{"formula": "PtAs2 (platinum diarsenide)", "sg": "Pa-3, no. 205", "observed": "band gap 0.5 eV (ceramic, thermal gap, approximate, resistivity vs temperature)", "xc": "MS2", "theoretical E_gap [eV]": 0.3}
{"formula": "B2NP", "sg": "R3m, no. 160", "xc": "DFT-HSE06", "theoretical E_gap [eV]": 1.1}
{"formula": "MnHfF6", "sg": "Fm-3m, no. 225", "xc": "DFT-PBEsol", "mean atomic volume [Å3/atom]": 17}
{"formula": "VFe3", "sg": "Pm-3m, no. 221", "xc": "DFT-r2SCAN", "remark": "doubtful; without LO-TO splitting", "top zone-centre optical mode [cm-1]": 329}
{"formula": "In2Al2NAs3", "sg": "Cm", "xc": "DFT-PBEsol", "lowest q = 0 optical phonon frequency ν_opt (minus sign if imaginary) [cm-1]": 42.86}
{"formula": "Ta2AlC MAX phase", "sg": "P63/mmc", "xc": "DFT-HSE06", "lowest q = 0 optical phonon frequency ν_opt (minus sign if imaginary) [cm-1]": 65.89}
{"formula": "FrNa2TaO4", "sg": "I-42m, no. 121", "xc": "HISS", "lowest q = 0 optical phonon frequency ν_opt (minus sign if imaginary) [cm-1]": 74.88}
{"formula": "Sn4SiGe3", "sg": "Pmm2", "case": "+6.75% shear strain between [001] and [100]", "xc": "DFT-HSE06", "theoretical E_gap [eV]": 0.0}
{"formula": "GeSe2O6", "sg": "P2_1/c, no. 14", "observed": "band gap 5.27 eV (powder, optical diffuse reflectance)", "xc": "PBEsol0", "theoretical E_gap [eV]": 6.5}
{"formula": "W3S8O", "sg": "Cmmm", "case": "at 6 GPa", "xc": "DFT-HSE06", "density of states N(E) averaged over approximately E_F ± 0.4 eV [states/eV per atom]": 0.347}
{"formula": "KLi2SbSe3S", "sg": "Cm, no. 8", "xc": "DFT-r2SCAN", "mean atomic volume [Å3/atom]": 27}
{"formula": "Ta2NbRu6Pt3", "sg": "C2/m", "case": "at 6 GPa", "xc": "DFT-PBEsol", "remark": "without LO-TO splitting", "top zone-centre optical mode [cm-1]": 248}
{"formula": "ScGa4AlN6", "sg": "P3m1, no. 156", "xc": "DFT-r2SCAN", "static dielectric constant ε_0": 10}
{"formula": "SrPdAuSi2", "sg": "I-4m2, no. 119", "case": "+1.2% strain applied along the [110] axis", "xc": "vdW-DF2", "density of states N(E) averaged over approximately E_F ± 0.2 eV [states/eV per atom]": 0.469, "ΔE vs. the undeformed cell [meV per atom]": 0.321, "tension-positive uniaxial stress [GPa]": 0.417}
{"formula": "Sc2FeRuIn2", "sg": "Amm2", "case": "+3.6% uniaxial strain along [100], other dimensions held", "xc": "DFT (LDA)", "ΔE vs. the undeformed cell [meV per atom]": 15.25, "tension-positive uniaxial stress [GPa]": 7.773}
{"formula": "MgTiF6 (magnesium hexafluorotitanate)", "sg": "Fm-3m, no. 225", "xc": "DFT-HSE06", "theoretical direct gap E_g,dir [eV]": 6.843}
{"formula": "MgScCu", "sg": "P-62m, no. 189", "xc": "DFT-r2SCAN", "D_calc [g/cc]": 3.951, "mean NN distance [angstrom]": 2.720, "a-axis lattice constant [angstrom]": 7.182, "c [angstrom]": 3.748, "average of the 9 shortest interatomic distances from the Cu site [angstrom]": 2.789}
{"formula": "Ba2CrSbO6", "sg": "Fm-3m, no. 225", "case": "biaxial ε_∥ = +1.5%, (111) plane", "xc": "r2SCAN+SOC", "largest local magnetic moment (spin contribution) [μ_B]": 2.811, "magnitude of the largest atomic orbital magnetic moment [μ_B]": 0.035}
{"formula": "InS (indium monosulfide)", "sg": "R-3m, no. 166", "case": "(0001)-plane biaxial strain: -3%, cell clamped out of plane", "observed": "unstrained InS (β, orthorhombic, Pnnm): band gap 2.07 eV (indirect)", "xc": "HSE06+D3(BJ)", "theoretical E_gap [eV]": 2.1}
{"formula": "CuInAl3GaO8", "sg": "R3m, no. 160", "case": "(0001)-plane biaxial strain: -1.5%, cell clamped out of plane", "xc": "DFT-HSE06", "theoretical E_gap [eV]": 1.7}
{"formula": "Ba2SrHf2O7", "sg": "I4/mmm, no. 139", "xc": "HISS+SOC", "remark": "doubtful", "m_h* (harmonic average over directions) [m_0]": 1.478}
{"formula": "Cd2SnO4", "sg": "Pbam", "xc": "DD-r2SCANH", "theoretical direct gap E_g,dir [eV]": 2.893}
{"formula": "MgPb2SnSe4", "sg": "P2/m, no. 10", "xc": "LC-ωPBE", "mean atomic volume [Å3/atom]": 26}
{"formula": "MgCd2ZnSe4", "sg": "R3m", "xc": "DFT-PBEsol", "lowest q = 0 optical phonon frequency ν_opt (minus sign if imaginary) [cm-1]": 27.94}
{"formula": "Al7P2As3Sb2", "sg": "R3m, no. 160", "xc": "DFT-r2SCAN", "mean atomic volume [Å3/atom]": 24}
{"formula": "HgZn3SeTe3", "sg": "R3m, no. 160", "case": "under 3 GPa", "xc": "r2SCAN+D3(BJ)", "theoretical E_gap [eV]": 0.3}
{"formula": "Cu4SSeTe2", "sg": "P3m1, no. 156", "xc": "DFT-r2SCAN", "remark": "without LO-TO splitting", "top zone-centre optical mode [cm-1]": 269}
{"formula": "Pb2Cd3S3Te2", "sg": "R3m, no. 160", "xc": "DFT (LDA)", "remark": "doubtful: it includes the strain energy of another functional's geometry", "E_f [eV per atom]": -0.4}
{"formula": "AlB3N4", "sg": "P-4m2, no. 115", "case": "(001)-plane biaxial strain: +3.6%, cell clamped out of plane", "xc": "DFT (LDA)", "theoretical E_gap [eV]": 3.1}
{"formula": "Na2CuPS4", "sg": "I-42m, no. 121", "xc": "HSEsol", "remark": "without LO-TO splitting", "top zone-centre optical mode [cm-1]": 555}
{"formula": "YPdAgGe2", "sg": "I-4m2", "xc": "MACE-MPA-0 (machine-learned potential)", "compression modulus [GPa]": 93}
{"formula": "MgZn2O3", "sg": "I4/mmm, no. 139", "case": "under 6 GPa", "xc": "DFT-r2SCAN", "a-axis lattice constant [angstrom]": 2.977, "c [angstrom]": 12.62, "D_calc [g/cc]": 6.027, "mean NN distance [angstrom]": 2.094, "distance from oxygen to the closest atom in its first coordination shell [angstrom]": 2.082, "largest O–ligand distance in the first coordination shell [angstrom]": 2.120}